DFT results

ScInN2 [Pmm2]
functional: PBEsol
computed lowest direct band-gap energy E_dir: 1.381 eV

ScAlN2 [Pna21]
functional: PBEsol
computed lowest direct band-gap energy E_dir: 2.687 eV

LiHgC12 [P6/mmm]
functional: GFN1-xTB (tight binding)
mean atomic volume: 12.4 Å³ per atom

Al2GaAs3 [I-4m2]
functional: r2SCAN
remark: doubtful: it includes the strain energy of another functional's geometry
formation energy: -0.57 eV per atom

SnSrHf2O6 [P4/mmm], at 12 GPa
functional: HSE06
computed lowest direct band-gap energy E_dir: 4.134 eV

zinc-blende CuCl [F-43m]
functional: GFN1-xTB (tight binding)
computed lowest direct band-gap energy E_dir: 1.755 eV
observed: band gap = 3.4 eV

PdIr2Si3 [P4mm]
functional: PBEsol
remark: doubtful: it includes the strain energy of another functional's geometry
formation energy: -0.51 eV per atom

LiNaO [P4/nmm]
functional: PBEsol
mean atomic volume: 10.1 Å³ per atom

2H-Au
functional: PBEsol
density of states within about 0.2 eV of the Fermi energy: 0.305 states/eV per atom
mean Fermi velocity ⟨vF⟩: 12.78 10⁵ m/s
Hill-averaged shear modulus GH: 30.06 GPa
polycrystalline Young's modulus (Hill): 85.26 GPa
elastic stiffness constant C11: 222.3 GPa
elastic stiffness constant C12: 167.1 GPa
observed: Au (Fm-3m): shear modulus = 27 GPa, Young's modulus = 78.5 GPa (300 K)

matlockite (PbFCl) [P4/nmm], -4.5% uniaxial strain along [001]
functional: PBEsol
mean atomic volume: 19.6 Å³ per atom
observed: unstrained PbFCl (P4/nmm): volume = 20.31 Å³/atom (diffraction)

YSc2N3 [P-3m1]
functional: PBE
lattice parameter along the a axis: 3.290 Å
c-axis lattice parameter: 8.054 Å
crystallographic density Dx: 4.857 g/cm³
average nearest-neighbour interatomic distance: 2.311 Å

FeNiCl4 [C2/m], +1.6% uniaxial strain parallel to [010]
functional: rev-vdW-DF2
magnetization M: 1.00 Bohr magnetons per atom

Sr2TiMnO6 [P4/mmm], biaxially strained by +0.8% in the (001) plane
functional: PBEsol
remark: not the ground state
lattice parameter along the a axis: 3.888 Å
c-axis lattice parameter: 7.618 Å
crystallographic density Dx: 5.394 g/cm³
average nearest-neighbour interatomic distance: 2.068 Å
shortest center-to-vertex distance in the O coordination polyhedron: 1.862 Å
maximum first-shell bond length around oxygen: 1.947 Å

YLuAl2O6 [P-3m1], biaxially strained by -1% in the (10-10) plane
functional: PBEsol
mh* (harmonic average over directions): 1.210 m_e
strain energy per atom: 2.270 meV/atom
mean biaxial stress (tension positive): -2.971 GPa

AgYOS [Pmm2], on the lattice of KYOS
functional: PBE
computed lowest direct band-gap energy E_dir: 0.234 eV

CoFe [Pm-3m]
functional: LDA
remark: without LO-TO splitting
highest optical phonon frequency at Γ: 246 cm-1

Na3Cl2I [P-3m1], biaxially strained by +0.8% in the (0001) plane
functional: PBE
mean atomic volume: 26.9 Å³ per atom

HfVSe4 [P-3m1], biaxially strained by +1% in the (0001) plane
functional: PBE
magnetization M: 0.19 Bohr magnetons per atom

Mn2SeTe [P-6m2]
functional: SevenNet-l3i5 (machine-learned potential)
Hill-averaged shear modulus GH: 24.26 GPa
polycrystalline Young's modulus (Hill): 63.43 GPa

CdS [P63/mmc], biaxially strained by +2% in the (11-20) plane
functional: rSCAN
computed electronic band gap: 0.71 eV
observed: unstrained CdS (hexagonal (greenockite)): band gap = 2.42 eV (direct)

MgZn2O3 [Cmc21], biaxially strained by +1.5% in the (001) plane
functional: rigid-ion Morse (force field)
strain energy per atom: 2.289 meV/atom
mean biaxial stress (tension positive): 1.969 GPa

Sr2HfPbO6 [C2/m]
functional: LDA
remark: doubtful
mh* (harmonic average over directions): 2.321 m_e

AgGaSSe [C2], C2 atomic arrangement
functional: r2SCAN
electron effective mass: 0.12 m_e

MgZn4S5 [R3m], biaxially strained by +1.5% in the (0001) plane
functional: PET-OMAD-S (machine-learned potential)
mean atomic volume: 20.3 Å³ per atom